Calculated properties

| Compound | Symmetry | Case | Theory | Remark | Result | expt. |
|---|---|---|---|---|---|---|
| MnFe2Pd3 | P4/mmm, #123 | shear strain of +1.5% between the [001] and [100] directions | PET-OMat-S (machine-learned potential) | - | energy relative to the unstrained cell 0.881 meV/atom; shear stress 1.317 GPa | - |
| titanium orthosilicate | Cmmm, #65 | - | DFT-PBEsol | - | formation energy -2.9 eV per atom | - |
| Ta7WC6Si2 | Cm | +1.6% uniaxial strain along [001], other dimensions held | DFT-PBE | - | density of states within about 0.4 eV of the Fermi level 0.391 states/eV per atom; energy relative to the unstrained cell 2.800 meV/atom; uniaxial stress, positive in tension 4.783 GPa | - |
| PtIrGeSi | Pmn2_1, #31 | - | CHGNet 0.3.0 (machine-learned potential) | - | volume 16 Å³ per atom | - |
| Ta2PtCu | P4/mmm | - | DFT (LDA) | doubtful: it includes the strain energy of another functional's geometry | formation energy -0.1 eV per atom | - |
| half-Heusler ScPdSb | F-43m, #216 | +1.5% equibiaxial strain in (110) | HSEsol | - | calculated band gap 0.3 eV | unstrained ScPdSb (F-43m): band gap 0.23 eV |
| InGaS2 | P4/mmm, #123 | - | SevenNet-l3i5 (machine-learned potential) | - | elastic constant C44 17.50 GPa; Poisson's ratio (Hill average) 0.330; longitudinal speed of sound in a polycrystal 4.209 km/s; transverse speed of sound in a polycrystal 2.121 km/s; elastic Debye temperature 257.6 K | - |
| BaSnO2S | P4/mmm, #123 | at 3 GPa | DFT-PBE | doubtful | density of states within about 0.2 eV of the Fermi level 0.075 states/eV per atom | - |
| HfZr2N3 | P2_1/m, #11 | - | PET-MAD-S 1.6 (machine-learned potential) | - | volume 12 Å³ per atom | - |
| OsNi2Si | Fm-3m | on the lattice of MnNi2Si | DFT (LDA) | - | magnetic moment 0.0 μB per atom | - |
| Cd3Sn2MgO6 | P4mm, #99 | at 1.5 GPa | rVV10 | - | change in volume -4.972 % | - |
| SnGe3O8 | Cmmm, #65 | - | DFT-PBEsol | doubtful | static dielectric constant 15 | - |